First-principles data

[DFT-PBE] Pb2HfTiO6 (P21/c, No. 14): calculated electronic band gap = 1.4 eV
[r2SCAN+D3(BJ)] Cd4Zn4S7Se (P3m1): atomic volume = 22 Å³ per atom
[HSE06@PBE] BiSb3Se6, sheet: E_vac − E_CBM = 4.7 eV
[optB86b-vdW] LiCrO2 (C2/m, No. 12): max. atomic spin moment ms = 2.685 Bohr magnetons [observed: LiCrO2 (R-3m): ordered moment = 2.68 μB (for Cr, neutron diffraction)]
[r2SCAN+SOC] Th2AlH4 (I4/mcm): electronic DOS in a window of about ±0.4 eV centered on the Fermi energy = 0.248 states/eV per atom
[DFT (LDA)] NaLaHf2O6 (P4/mmm, No. 123) (remark: doubtful: it includes the strain energy of another functional's geometry): formation energy = -3.5 eV atom⁻¹
[PBE+D3(BJ)] VReS2Se2 (P3m1): formation energy = -0.6 eV atom⁻¹
[DFT-PBE] Sc2V2GeSi (P4mm, No. 99), +1% uniaxial deformation along [100]: electronic DOS in a window of about ±0.2 eV centered on the Fermi energy = 0.890 states/eV per atom, spin polarization ratio near the Fermi energy = 4.97 %, max. atomic spin moment ms = 0.172 Bohr magnetons, strain energy = -0.058 meV atom⁻¹, σ_uniaxial (tensile > 0) = -0.285 GPa
[DFT-PBE] Cs3HBr2 (P-6m2, No. 187): calculated density = 3.416 g/cm^3, average nearest-neighbor distance ⟨dNN⟩ = 3.540 Å, cell length a = 4.875 Å, lattice parameter c = 13.21 Å, average distance from the H site to its 6 nearest neighbors = 3.431 Å
[DFT-PBEsol] Chevrel phase Mo6CaS8, -0.8% uniaxial deformation along [0001]: atomic volume = 18 Å³ per atom
[DFT-PBEsol] TiSi5C6 (P3m1, No. 156): electron band mass = 0.52 m0
[DFT-PBEsol] Au4InGe (P-6m2, No. 187), fixed Cu4InGe cell: calculated electronic band gap = 0.0 eV